Computed values

With HSE06, we obtain for the (110) surface of K2YO6I (Fm-3m) (5.8 Å film) an electron affinity χ of 2.89 eV.
With sX-LDA, we obtain for the (11-20) surface plane of FrLuS2 (R-3m) (7.9 Å thin film) a valence band maximum below the vacuum level of 4.66 eV.
Calculations on Mg3Ga (R-3m) with r²SCAN yield a unit-cell edge length a of 6.100 Å, a cell length c of 29.84 Å, a density ρ of 2.955 g cm⁻³, a mean nearest-neighbour (NN) spacing of 3.017 Å and a minimum nearest-neighbour distance of 2.990 Å.
With OFR2, we obtain for Zr6PdTe2 (P31m) a density of electronic states g(E) within roughly 0.4 eV on either side of the Fermi level of 0.705 states/eV per atom.
With r²SCAN, we obtain for the (10-10) surface plane of tin(II) bromide (P63/m) (14.3 Å thin film) an electron affinity χ of 3.55 eV.
Calculations on neutral antisite phosphorus on the copper sublattice (PCu) (site 2 of 2) in Y2Cu2P3 (P-1) (calculated in a cell of 28 atoms) with r²SCAN yield an average displacement of first-nearest-neighbor atoms away from the defect site of 0.143 Å and a largest displacement magnitude among host-lattice atoms of 0.378 Å.
Calculations on Pt5Sn (C2/m) with PBEsol yield a θD from the mean sound velocity of 224.6 K.
Calculations on the (110) surface plane of ordered Mg0.5Zn0.5Sc (P4/mmm) (7.0 Å thin film) with HISS yield a computed band-gap energy of 0.00 eV.
With HSE06, we obtain for lead at the arsenic position (PbAs) (4-fold site) in Ca2TiRh4As3 (P-4m2) (1 out of 9) a density of electronic states g(E) within roughly 0.4 eV on either side of the Fermi level of 0.448 states/eV per atom.
With PBEsol, we obtain for a neutral Al vacancy in AlPO4 (Cmcm) (48-atom cell, from the pure elements) a ΔEf of 11.94 eV.
With r²SCAN, we obtain for Sr2MnBiO6 (C2/m) a formation energy of -2.27 eV/atom.
With r²SCAN, we obtain for gallium at the niobium position (GaNb) (site 3 of 3) in BaNb7O9 (P4/mmm) (1 out of 14) a unit-cell edge length a of 4.196 Å, a cell length c of 12.46 Å, a doped-site bond distance d_avg, averaged over the 4 nearest neighbours of 2.242 Å and a volume change per atom of -0.199 %.
Calculations on a neutral Pd vacancy (site 2 of 3) in Pd5Ag (P4/mmm) (54-atom cell, Pd-rich) with r2SCAN+D3(BJ) (remark: doubtful: it includes the strain energy of another functional's geometry) yield a ΔEf of 1.59 eV.
With r²SCAN, we obtain for potassium bromide (R3m) a volume per atom of 36.3 Å³/atom. Experimentally, KBr (Fm-3m) has a volume of 35.69 Å³/atom (diffraction).
Calculations on cadmium at the aluminum position (CdAl) (site 2 of 3) in ScGa3Al3N7 (Cm) (1 out of 9) with HSE06 yield a computed maximum gap around the Fermi energy of 2.471 eV, a computed HOMO-LUMO gap of 1.071 eV, a M_tot per cell of 1 Bohr magnetons and a largest atomic spin magnetic moment of 0.563 Bohr magnetons.
With HSE06+D3(BJ), we obtain for WMoSSe3 (P21/m) a computed maximum gap around the Fermi energy of 1.384 eV and a computed HOMO-LUMO gap of 1.384 eV.
With PBEsol, we obtain for a neutral vacancy on the gallium sublattice (VGa) (8-fold site) in Hf3Cu6Ga5 (C2/m) (28-atom supercell, elemental reference states) a ΔEf of 2.37 eV.
Calculations on TiTa4W5 (P4/mmm) with HSE06 yield a computed band-gap energy of 0.00 eV.
With PBEsol, we obtain for V substituting for Cu (site 2 of 2) in Cu3AsSe4 (I-42m) (16.7% V) (remark: doubtful: the average over energy may be far from the value at the Fermi level itself, and can even change the other way) a density of electronic states g(E) within roughly 0.4 eV on either side of the Fermi level of 0.368 states/eV per atom.
With TM, we obtain for a neutral Hf vacancy (site 1 of 2) in Hf4TiS10 (P-3m1) (45-atom cell, from the pure elements) (remark: doubtful: it includes the strain energy of another functional's geometry) a ΔEf of 7.24 eV.
Calculations on the (100) surface plane of BaCdBiF (P4/nmm) (9.3 Å thin film) with HSE06 yield an electron affinity χ of 2.25 eV.
With PBEsol, we obtain for the (010) surface plane of Pd5Au4Ag2 (P-1) (9.6 Å thin film) a γ_surf of 1.59 J/m^2.
Calculations on SrYBS4 (P21/m) with r²SCAN yield a unit-cell edge length a of 6.157 Å, a length of lattice vector b of 6.294 Å and a cell length c of 7.953 Å.
Calculations on neutral antisite tellurium on the cadmium sublattice (TeCd) (next to 4 S) in Cd3ZnS2Te2 (Pmm2) (calculated in a cell of 32 atoms) with r²SCAN yield an average displacement of first-nearest-neighbor atoms away from the defect site of 0.200 Å and a largest displacement magnitude among host-lattice atoms of 0.339 Å.